DFT results

## YTi$_{2}$Co$_{2}$ [I4/mmm, tetragonal], (100) slab, thickness t = 16.4 Å
DFT-HSE06 results
computed band-gap energy: 0.00 eV

## NiAs-type PdTe
rev-vdW-DF2 results
computed band-gap energy: 0.00 eV
measured: band gap 0 eV (a metal, no gap)

## In$_{2}$Al$_{2}$PSbAs$_{2}$ [Cmm2, orthorhombic]
rSCAN results
computed band-gap energy: 0.77 eV

## Ca$_{6}$Mg$_{2}$N [Fm$\bar{3}$m, cubic]
DFT-PBEsol results
computed band-gap energy: 0.00 eV

## AuAg$_{3}$ [Cmcm, orthorhombic], (010) slab, thickness t = 9.9 Å
rMS-RPBEl results
computed band-gap energy: 0.00 eV

## YAlCO [R$\bar{3}$m, rhombohedral], (11$\bar{2}$0) slab, thickness t = 3.4 Å
HSEsol results
computed band-gap energy: 1.84 eV

## In$_{2}$AsSb [Pmc2$_{1}$, orthorhombic]
N12 results
computed band-gap energy: 0.00 eV
measured: InAs0.50Sb0.50 (alloy, zinc blende, F-43m): band gap 0.11 eV (film, 5 K, magneto-infrared transmission)

## SrBi2O6 [P63/mcm], (10-11) surface, 8.8 Å film
DFT-r2SCAN results
computed band-gap energy: 1.36 eV
measured: bulk SrBi2O6 (PbSb2O6 type, P-31m): band gap 1.93 eV

## LuIrSn [P$\bar{6}$2m, hexagonal], (10$\bar{1}$0) slab, thickness t = 19.3 Å
HSE12 results
computed band-gap energy: 0.00 eV

## YCu$_{2}$Zn [Pnma, orthorhombic], (100) slab, thickness t = 6.8 Å
DFT-HSE06 results
computed band-gap energy: 0.00 eV

## CsI$_{4}$ [P2$_{1}$/c, monoclinic], (001) slab, thickness t = 10.2 Å
DFT-PBEsol results
computed band-gap energy: 1.81 eV

## Nb$_{8}$Mn$_{5}$Fe$_{3}$ [Pm$\bar{3}$m, cubic]
PBEsol+DMFT results
computed band-gap energy: 0.00 eV

## CuAgMoTe$_{4}$ [P222, orthorhombic]
r²SCANh results
computed band-gap energy: 0.63 eV

## MgHg4O5 [I4/m]
DFT-PBEsol results
computed band-gap energy: 0.00 eV

## SrAuIn3 [Fmm2]
DFT-HSE06 results
computed band-gap energy: 0.00 eV

## La$_{5}$PAs$_{4}$ [Immm, orthorhombic], (010) slab, thickness t = 6.1 Å
DFT-HSE06 results
computed band-gap energy: 0.42 eV